DFT results

In experiments on Na4UO5 (I4/m), the formation enthalpy is -2457 kJ/mol (298.15 K, assessed value quoted from a thermodynamic review). At the r2SCAN+rVV10 level, Na4UO5 in I4/m shows a formation energy of -2.55 eV/atom.
According to r2SCAN+U, Li2MnSiO4 in Pc has a formation energy of -2.62 eV/atom.